Computed values

## tetragonal Sn₂Ir₂Mg in P4/nmm
DFT (r2SCAN) results
energy relative to the P-3m1 structure: 204.6 meV/atom

## Hg3CdS2Se2 in Cmm2, on the lattice of Hg3ZnS2Se2
DFT (r2SCAN) results
median energy of the optical transitions: 3.269 eV

## monoclinic ordered In₀.₃₇₅Ga₀.₆₂₅P₀.₈₇₅Sb₀.₁₂₅ in Pm
DFT (PBEsol) results
formation energy: -0.2 eV/atom

## monoclinic ordered KTa₀.₅Nb₀.₅O₃ in Cm
hybrid DFT (HSE06) results
computed smallest direct gap: 3.754 eV

## rhombohedral cobalt metastannate (CoSnO₃) in R-3, uniaxial strain ε = -1% along [0001]
hybrid DFT (HSE06) results
mean transverse strain: 0.222 %

## hexagonal GaHgSSe in P6₃mc
r2SCAN+D3(BJ) results
formation energy: -0.3 eV/atom

## trigonal barium disilicide, uniaxial strain ε = -2% along [1-100]
DFT-LDA results
density of states within about 0.2 eV of the Fermi level: 0.351 states/eV per atom
mean Fermi velocity: 6.055 10⁵ m/s
energy relative to the unstrained cell: 2.795 meV/atom
uniaxial stress, positive in tension: -1.869 GPa

## rhombohedral ordered Mg₀.₄Zn₀.₆S₀.₄Te₀.₆ in R3m
DFT (r2SCAN) results
hole mass (harmonic mean over directions): 0.330 m_e

## Ti5MoRh4 in P4/mmm
DFT (PBEsol) results
lowest optical phonon at the zone centre (negative if imaginary): 54.10 cm⁻¹

## rhombohedral magnesium hafnate (MgHfO₃) in R-3
r2SCANh results
computed band gap: 6.6 eV

## tetragonal RhRuZr₄ in P4/mmm
WC results
volume: 19 Å³/atom

## tetragonal MgK₂Cl₂I₂ in I4/mmm, at p = 0.5 GPa
LMBJ results
computed smallest direct gap: 5.151 eV

## cubic FeRuZrSi in F-43m
DFT (PBEsol) results
bulk modulus: 229 GPa

## 4Hb-TaSe2 in P63/mmc, -1.6% uniaxial strain along [11-20]
rev-vdW-DF2 results
density of states within about 0.4 eV of the Fermi level: 0.546 states/eV per atom
energy relative to the unstrained cell: 2.264 meV/atom
uniaxial stress, positive in tension: -2.241 GPa

## monoclinic NiPt₂Ru₃ in C2/m
DFT (PBEsol) results
density of states within about 0.2 eV of the Fermi level: 1.210 states/eV per atom
shear modulus (Hill average): 163.3 GPa
Young's modulus (Hill average): 415.7 GPa
Poisson's ratio (Hill average): 0.273
longitudinal speed of sound in a polycrystal: 5.814 km/s
transverse speed of sound in a polycrystal: 3.251 km/s

## trigonal WCsSO₆ in P312
mBEEF results
density of states within about 0.2 eV of the Fermi level: 0.229 states/eV per atom

## Pb2Zn2S3Se in R3m
DFT (r2SCAN) results
remark: doubtful: the gap is so narrow that the bands may be inverted
mean electron effective mass: 0.22 m_e

## orthorhombic Zr₂N₂Te in Immm, +3% biaxial strain parallel to (001), zero out-of-plane strain
DFT (r2SCAN) results
onset of strong absorption (10 per μm): 2.422 eV
reflectance at 589 nm: 33.16 %
refractive index at 589 nm: 3.709
extinction coefficient at 589 nm: 0.150
refractive index at 193 nm: 2.058
extinction coefficient at 193 nm: 1.601

## hexagonal tungsten phosphide (WP) in P6₃/mmc
MACE-MPA-0 (machine-learned potential) results
energy relative to the Pnma structure: 671.1 meV/atom

## tetragonal PdGeSi in P4/nmm
SCAN results
computed band gap: 0.0 eV

## hexagonal In₃Pd₂Gd in P6/mmm
WC results
net magnetic moment: 1.2 μB/atom

## La4PdPt3Si4 in P1, Cm order
DFT (PBEsol) results
density of states within about 0.4 eV of the Fermi level: 0.667 states/eV per atom
energy relative to the C2 order: 0.285 meV/atom

## Rb4ZrTiP4 in I222
hybrid DFT (HSE06) results
volume: 33 Å³/atom

## fluorite-type lead(IV) oxide
DFT (PBEsol) results
formation energy: -0.8 eV/atom
measured: PbO2 (β, P42/mnm): formation enthalpy = -66.12 kcal/mol (298 K)

## KLaZrSnO6 in I-4, +2% biaxial strain in the (110) plane, other dimensions held
DFT (r2SCAN) results
hole mass (harmonic mean over directions): 1.744 m_e
energy relative to the unstrained cell: 12.91 meV/atom
mean in-plane stress, positive in tension: 7.520 GPa

## orthorhombic carbon disulphide (CS₂) in Pbcn
HSE06+D3 results
density: 1.389 g/cm³
mean distance to the nearest neighbour: 1.542 Å
lattice constant a: 6.097 Å
lattice constant b: 8.007 Å
lattice constant c: 7.459 Å
mean distance from the S site to its first shell of neighbours: 1.542 Å
measured: CS2 (Cmce): density = 1.554 g/cm³

## Zr2Ag2Mg3Sn in Fmmm, on the lattice of Zr2Ag2In3Sn
hybrid DFT (HSE06) results
density of states within about 0.2 eV of the Fermi level: 0.545 states/eV per atom

## hexagonal HfPo in P6₃/mmc
DFT (PBEsol) results
formation energy: 0.0 eV/atom

## orthorhombic CdZn₄La₆Si in Cmmm
PET-MAD-S 1.6 (machine-learned potential) results
lowest optical phonon at the zone centre (negative if imaginary): -27.59 cm⁻¹

## triclinic ordered Mg₀.₂Cd₀.₄Zn₀.₄O in P1, (001) biaxial strain, ε = -3%
DFT (r2SCAN) results
energy relative to the unstrained cell: 6.987 meV/atom
mean in-plane stress, positive in tension: -2.788 GPa

## rhombohedral InLa₂Te in R-3m
DFT (r2SCAN) results
elastic Debye temperature: 189.6 K

## CH3GeNO in Pnma, at 6 GPa
HSE06+D3 results
lattice constant a: 7.407 Å
lattice constant b: 5.781 Å
lattice constant c: 6.429 Å
density: 2.839 g/cm³
mean distance to the nearest neighbour: 1.365 Å
shortest distance from Ge to its first shell of neighbours: 1.499 Å
measured: CH3GeNO (Pnma): a = 8.01, b = 6.67, c = 6.97 Å (single crystal, 178 K, single-crystal X-ray diffraction, on the paper's own axes)